Compound; Space group; System; expt.; Method; Remark; Result
titanium molybdenum tin selenide (TiMo2SnSe8); C2/m, monoclinic; -; -; SevenNet-0 (machine-learned potential); -; incompressibility 36 GPa
scandium gallium aluminum nitride (Sc2GaAl3N6); Cm, monoclinic; (100) biaxial strain, ε = +1%; -; DFT (PBE); -; "maximum distance from Al to its first-shell neighbors 2.188 angstrom; out-of-plane strain ε_⊥ for the (100) orientation -0.377 %"
zinc tin oxide (ZnSn3O4); P4mm, tetragonal; -; -; rev-vdW-DF2; -; calculated minimum vertical band gap 1.690 eV
TaMo3CN; Cm, monoclinic; (001) biaxial strain, ε = +2.25%; -; DFT (r2SCAN); -; "electronic density of states near the Fermi level (within about 0.2 eV) 0.585 states/eV per atom; E(ε) − E(0) 15.54 meV/atom; ⟨σ_∥⟩ (tension positive) 7.939 GPa"
Ni-Cu compound NiCu; Cmmm, orthorhombic; at 3 GPa; -; WC; -; average electron speed at the Fermi level 3.275 10⁵ m/s
indium gallium aluminum antimonide (InGa2Al3Sb6); Cm, monoclinic; -; -; SevenNet-l3i5 (machine-learned potential); -; heat of formation -0.15 eV per atom
Ge2HfTiO6; Fm-3m, cubic; -; -; RPBE; doubtful; m_h* (harmonic average over directions) 1.604 m₀
ordered Hf0.5Zr0.5O2; Pc, monoclinic; (001) biaxial strain, ε = -1.5%; -; DFT (PBE); -; average volume per atom 11.7 Å3/atom
rutile TiO2; P42/mnm, tetragonal; -; -; DFT (r2SCAN); doubtful; minimum optical phonon frequency ω_min at the Γ point (imaginary modes negative) 77.00 cm-1
alpha-SnSe; -; (100) biaxial strain, ε = +1.2%; -; DFT (PBEsol); -; average electron effective mass 0.16 m₀
Mg2SnSiAs4; I-4, tetragonal; (110) plane strained biaxially by -3%, remaining dimensions unchanged; -; hybrid DFT (HSE06); -; calculated energy band gap 1.91 eV
AuCu3-type ScIn3; Pm-3m, cubic; -; -; DFT (PBEsol); doubtful; "electronic density of states near the Fermi level (within about 0.2 eV) 0.516 states/eV per atom; average electron speed at the Fermi level 5.744 10⁵ m/s"
tetradymite-type Sb2SeTe2; R-3m; -1.6% biaxial strain in the (0001) plane; -; PET-OMAD-S+D3(BJ) (machine-learned potential); -; minimum optical phonon frequency ω_min at the Γ point (imaginary modes negative) 51.90 cm-1
lanthanum boride (LaB6); Pm-3m, cubic; -; Debye temperature = 468 K (from resistivity below 300 K, all phonon modes considered); SevenNet-l3i5 (machine-learned potential); -; "polycrystalline longitudinal sound velocity 7.836 km/s; transverse acoustic velocity v_T in polycrystalline form 4.237 km/s; θ_D from elastic constants 648.1 K"
Ge7Si; P3m1; +1% biaxial strain in the (0001) plane; -; GFN1-xTB (tight binding); without LO-TO splitting; ω_max(Γ) 306 cm-1
ordered Cd0.5Zn0.5Se; I-42d, tetragonal; -; -; MACE-MPA-0 (machine-learned potential); -; incompressibility 47 GPa
calcium manganese iron germanide (Ca3Mn2FeGe6); Immm, orthorhombic; -; -; DFT (PBE); -; heat of formation -0.29 eV per atom
barium molybdenum sulfide (BaMoS4); I41/a, tetragonal; -; -; TPSS; -; m_h* (harmonic average over directions) 1.271 m₀
Y2Si2O7; Fd-3m, cubic; at 6 GPa; Y2Si2O7 (C2/m) at ambient pressure: volume = 12.92 Å³/atom (280 K, diffraction); DFT (PBEsol); -; average volume per atom 9.8 Å3/atom
HfTiCSi; R3m, rhombohedral; (0001) biaxial strain, ε = +3%; -; DFT (PBEsol); -; "electronic density of states near the Fermi level (within about 0.2 eV) 0.454 states/eV per atom; average electron speed at the Fermi level 4.449 10⁵ m/s"
Bi3InSeSTe4; -; sheet; -; PBE0@PBE; doubtful; VBM depth below vacuum 5.78 eV
PdSeS; Pca21; -; -; rev-vdW-DF2; -; "a-axis length 5.683 angstrom; c lattice constant 5.774 angstrom; calculated density 5.963 g/cc; mean nearest-neighbour distance 2.301 angstrom; shortest Pd–neighbor distance in the first coordination shell 2.358 angstrom; maximum distance from Pd to its first-shell neighbors 2.477 angstrom"
HfSi; Cmmm; -; -; DFT-LDA; -; "electronic density of states near the Fermi level (within about 0.2 eV) 0.407 states/eV per atom; average electron speed at the Fermi level 5.269 10⁵ m/s"
potassium titanium vanadium oxide (K2Ti7V2O19); C2/m, monoclinic; -; -; DFT (r2SCAN); -; maximum atom-resolved spin moment 1.010 μB
FeCo2CSn; P4/mmm, tetragonal; shear strain of +3.38% between the [001] and [110] directions; -; DFT (PBE); -; "electronic density of states near the Fermi level (within about 0.2 eV) 0.691 states/eV per atom; degree of spin polarisation around E_F 3.93 %; maximum atom-resolved spin moment 1.287 μB; E(ε) − E(0) 2.976 meV/atom; shearing stress (τ) 2.326 GPa"
CuCd4P3; P-6m2; at 1 GPa; -; LAK; -; electronic density of states near the Fermi level (within about 0.2 eV) 0.229 states/eV per atom
ZnGeN2; R3m, rhombohedral; -; -; vdW-DF-cx; -; incompressibility 157 GPa
lithium germanide (Li3Ge); Fm-3m, cubic; -; -; DFT (PBEsol); -; incompressibility 35 GPa
barium titanium tin oxide (Ba2TiSnO6); Pmm2, orthorhombic; at 3 GPa; -; revPBE; -; average electron effective mass 0.35 m₀
Ga4PBi2Sb; I-42m; at 1 GPa; -; DFT (PBE); -; calculated energy band gap 0.00 eV
potassium niobium oxide (K3NbO8); I-42m, tetragonal; (100) biaxial strain, ε = +3.6%; -; DFT (PBEsol); -; calculated energy band gap 2.78 eV
ordered ZnS0.5Se0.5; P-4m2, tetragonal; (110) biaxial strain, ε = +0.8%; -; hybrid DFT (HSE06); -; calculated minimum vertical band gap 2.579 eV